Calculated properties

We ran PBEsol on CoNiSi2 (No. 4) and found that its V/N is 10.8 Å^3/atom. We ran PBE+D3(BJ) on neutral V(W) in NbS8TaW2 (No. 44) (calculated in a cell of 24 atoms) and found that its D(E) averaged from about 0.4 eV below to about 0.4 eV above EF is 0.507 states/eV per atom. We ran PBE+D3(BJ) on neutral V(Ti) in alpha-Cl3Ti (32-site supercell, μ_Ti at the Ti-rich limit) and found that its formation energy is 2.66 eV. We ran PBEsol on In2Al3GaN6 (P1) and found that its mass density is 5.331 g/cc, its average nearest-neighbor distance ⟨dNN⟩ is 1.941 Å, its length of lattice vector a is 5.242 Å, its unit cell dimension b is 5.636 Å, its lattice parameter c is 5.646 Å and its mean interatomic distance between aluminum and its 4 nearest neighbouring atoms is 1.897 Å. When P(O) (site 3 of 3) in O6Si2Ti (No. 5) (16.7% P doping) is calculated with PBE, the length of lattice vector a is 10.21 Å, the unit cell dimension b is 5.091 Å, the lattice parameter c is 6.069 Å, the average bond length at the dopant site (2 nearest neighbors) is 2.318 Å and the relative change in volume per atom is 12.98 %. Measurements on O2Ti (I41/amd) find a volume of 11.35 Å³/atom (298 K, diffraction). When anatase O2Ti (No. 141) is calculated with MACE-MPA-0 (machine-learned potential), the V/N is 11.8 Å^3/atom. When Br(S) (next to 3 Sb) in a sheet of Bi2S3Sb2Te3 (sublattice concentration 1/6) is calculated with PBEsol, the length of lattice vector a is 4.222 Å, the unit cell dimension b is 7.101 Å, the vertical distance between the top and bottom atoms is 7.320 Å, the average bond length at the dopant site (3 nearest neighbors) is 3.025 Å and the relative variation of the area per atom is 2.717 %. When ordered AlP0.6As0.4 (100) (No. 44) (5.9-Å-thick slab) is calculated with r2SCAN, the EA is 5.09 eV. When AlAsInP (No. 6) is calculated with PET-OMat-S (machine-learned potential), the formation energy from the elements is -0.38 eV atom⁻¹. We ran PBE+D3 on a neutral O vacancy in alpha-Ga2O3 (R-3c) (40-atom cell, Ga-rich) (remark: doubtful: it includes the strain energy of another functional's geometry) and found that its formation energy is 1.42 eV. We ran PBE on the (110) surface of Heusler MnNi2Ge (Fm-3m) (6.2 Å film) and found that its surface energy is 1.31 J m-2. We ran PBEsol on Zn substituting for Ni (12-fold site) in Ni6TlAlN2 (P4/mmm) (16.7% Zn) and found that its length of lattice vector a is 3.678 Å, its lattice parameter c is 8.563 Å, its average bond length at the dopant site (2 nearest neighbors) is 2.034 Å and its relative change in volume per atom is 6.471 %. We ran PBEsol on a 2D slab of BrGe2IP2Sn2 (remark: doubtful) and found that its EA is 4.35 eV. When Ni (Fm-3m) is measured, the mean surface energy is 1.82 J/m². We ran PBE on Ni (110) (No. 225) (3.7-Å-thick slab) (remark: doubtful: it includes the strain energy of another functional's geometry) and found that its surface energy is 2.62 J m-2. We ran r2SCAN+rVV10 on a 2D slab of OPb (No. 129) (number of layers: 3) and found that its energy of cleavage is 0.39 J m-2. We ran LDA on L12 MnNi3 (111) (No. 221) (6.1-Å-thick slab) and found that its D(E) averaged from about 0.2 eV below to about 0.2 eV above EF is 1.507 states/eV per atom, its spin polarization P close to the Fermi level is -19.53 % and its maximum atom-resolved spin moment is 3.488 μ_B. We ran r2SCAN on cubic double perovskite Ba2CaMoO6 and found that its calculated energy band gap is 2.50 eV. We ran rSCAN on AlAs3Ga2 (No. 44) (remark: doubtful: it includes the strain energy of another functional's geometry) and found that its formation energy from the elements is -0.51 eV atom⁻¹. We ran SevenNet-l3i5 (machine-learned potential) on inverse Heusler CoMn2Si (110) (No. 216) (7.9-Å-thick slab) and found that its surface energy is 2.04 J m-2. When La3O6V (No. 189) is calculated with HSEsol, the calculated energy band gap is 2.04 eV. We ran MACE-MPA-0 (machine-learned potential) on the (11-20) surface of Ge3Si (P3m1) (6.0 Å film, hydrogen-capped) and found that its surface energy γ relative to the bulk crystal and gas-phase H2 is 0.261 J m-2. We ran PBEsol on O(N) in rocksalt NTi (sublattice concentration 1/16) and found that its D(E) averaged from about 0.4 eV below to about 0.4 eV above EF is 0.400 states/eV per atom. We ran PBEsol on Bi(Sn) in BrInO3Sn (No. 47) (sublattice concentration 1/4) and found that its D(E) averaged from about 0.4 eV below to about 0.4 eV above EF is 0.260 states/eV per atom. We ran PET-OMat-S (machine-learned potential) on the (110) surface of RuZnB4 (Pmm2) (7.3 Å film) and found that its surface energy is 0.62 J m-2. When Si2Zr (110) (No. 70) (8.8-Å-thick slab) is calculated with PBE, the surface energy is 1.98 J m-2. We ran LDA on a sheet of rhombohedral CrCl3 (R-3) (1 layer) and found that its EA is 5.08 eV. When the (10-10) surface of MgYTl (P-62m) (6.5 Å film) is calculated with r2SCAN (remark: doubtful: it includes the strain energy of another functional's geometry), the surface energy is 1.26 J m-2. When NbO4Ti (100) (No. 119) (5.9-Å-thick slab) is calculated with MACE-MPA-0 (machine-learned potential), the surface energy is 0.77 J m-2. Experimentally, In0.5Ga0.5N (alloy, wurtzite, P63mc) has a band gap of 1.75 eV (film, 295 K, optical absorption). We ran PBEsol on ordered In0.5Ga0.5N (010) (No. 26) (5.9-Å-thick slab) and found that its calculated smallest valence-to-conduction band gap at the same k-point is 0.962 eV. When Cl3Ga4N3 (No. 8) is calculated with GLLB-SC, the me* is 0.32 m0. When CSi (P63mc) is measured, the band gap is 3.03 eV (6H, 300 K). We ran TASK on 6H-CSi and found that its calculated largest energy gap near the Fermi level is 2.708 eV and its calculated ε(lowest unoccupied) − ε(highest occupied) is 2.708 eV. We ran rev-vdW-DF2 on AlB2-type B2Lu and found that its formation energy from the elements is -0.76 eV atom⁻¹.